| Compound | Space group | Case | Method | Remark | Result | measured |
|---|---|---|---|---|---|---|
| ScNb<sub>2</sub>Zn | P4/mmm, no. 123 | - | DFT (r2SCAN) | - | energy of formation 0.0 eV per atom | - |
| LiSb3O4Cl2 | Amm2 | +3% biaxial strain in the (100) plane, other dimensions held | hybrid DFT (HSE06) | - | calculated band gap 2.9 eV | - |
| GaGeO3 | P-31m | on the lattice of GaSiO3 | HLE16 | - | calculated band gap 4.2 eV | - |
| AuCuIn<sub>2</sub>Te<sub>4</sub> | I-42m, no. 121 | - | DFT-PBEsol | - | elastic constant C44 24.78 GPa; Poisson's ratio (Hill average) 0.342; longitudinal speed of sound in a polycrystal 3.337 km/s; transverse speed of sound in a polycrystal 1.635 km/s; elastic Debye temperature 173.9 K | - |
| RbIBr2 | P63/mmc | - | DFT (r2SCAN) | - | mean electron mass 0.89 electron masses | - |
| B20 PtAl | P213 | +1.6% biaxial strain in the (111) plane, other dimensions held | DFT (r2SCAN) | - | density of states within about 0.2 eV of the Fermi level 0.206 states/eV per atom; energy relative to the unstrained cell 10.30 meV/atom; mean in-plane stress, positive in tension 6.753 GPa | - |
| ZnSnTeO<sub>6</sub> | P312, no. 149 | same cell size and shape as CdSnTeO<sub>6</sub> | DFT (r2SCAN) | - | mean distance to the nearest neighbour 2.010 Å; mean distance from the Zn site to its 6 nearest neighbours 2.295 Å | - |
| Sn6SiO8 | F-43m | at 2.5 GPa | HISS | - | volume 17 Å³ per atom | Sn6SiO8 (P63mc) at ambient pressure: volume 18.77 Å³/atom (diffraction) |
| K<sub>4</sub>H<sub>2</sub>ClBr | P2/m, no. 10 | external pressure of 6 GPa | PET-OMAD-S (machine-learned potential) | - | lowest optical phonon at the zone centre (negative if imaginary) 44.27 cm⁻¹ | - |
| K2InH5 | P4/mmm | - | SevenNet-0 (machine-learned potential) | without LO-TO splitting | top optical phonon 1359 cm⁻¹ | - |
| Ir<sub>3</sub>Cu | Pmmm, no. 47 | - | PET-OMAD-S (machine-learned potential) | - | volume 13 Å³ per atom | - |
| In4GaN5 | I-4 | - | DFT-PBEsol | without LO-TO splitting | top optical phonon 599 cm⁻¹ | - |
| MnAu<sub>2</sub>Ga | Fm-3m, no. 225 | - | DFT-PBEsol | - | energy of formation -0.1 eV per atom | - |
| spinel ZnGa<sub>2</sub>O<sub>4</sub> | - | - | GFN1-xTB (tight binding) | - | volume 12 Å³ per atom | - |
| Ag3Tl3TeSe5 | Cm | - | hybrid DFT (HSE06) | doubtful: it includes the strain energy of another functional's geometry | energy of formation -0.1 eV per atom | - |
| AgCuIn<sub>2</sub>Se<sub>4</sub> | I-4, no. 82 | external pressure of 4 GPa | MS2 | doubtful: the gap is so narrow that the bands may be crossed or inverted | calculated band gap 0.1 eV | AgCuIn2Se4 (alloy, I-42d): band gap 1.14 eV (film, optical absorption) |
| NaAuBaTeSe | P2, no. 3 | [010] axis strained uniaxially by -1.6% | MACE-MPA-0 (machine-learned potential) | - | volume 34 Å³ per atom | - |
| WAl5 | P6322 | - | DFT (r2SCAN) | - | resistivity at 300 K 11 μΩ cm | - |
| ScFe<sub>4</sub>Au | F-43m, no. 216 | - | hybrid DFT (HSE06) | without LO-TO splitting | top optical phonon 350 cm⁻¹ | - |
| Mg<sub>3</sub>ZnO<sub>4</sub> | P-6m2, no. 187 | [11-20] axis strained uniaxially by +2% | vdW-DF-cx | - | volume 12 Å³ per atom | - |
| Hg<sub>8</sub>S<sub>6</sub>SeTe | R3m, no. 160 | - | DFT (r2SCAN) | without LO-TO splitting | top optical phonon 277 cm⁻¹ | - |
| MgCd<sub>5</sub>S<sub>4</sub>Se<sub>2</sub> | Cm, no. 8 | - | hybrid DFT (HSE06) | - | calculated band gap 2.2 eV | - |
| Ca<sub>4</sub>O<sub>3</sub> | P-43m, no. 215 | - | DFT (r2SCAN) | without LO-TO splitting | top optical phonon 398 cm⁻¹ | - |
| Bi2O2Se | I4/mmm | +1% uniaxial strain along [100], other dimensions held | DFT (r2SCAN) | - | calculated band gap 0.7 eV | - |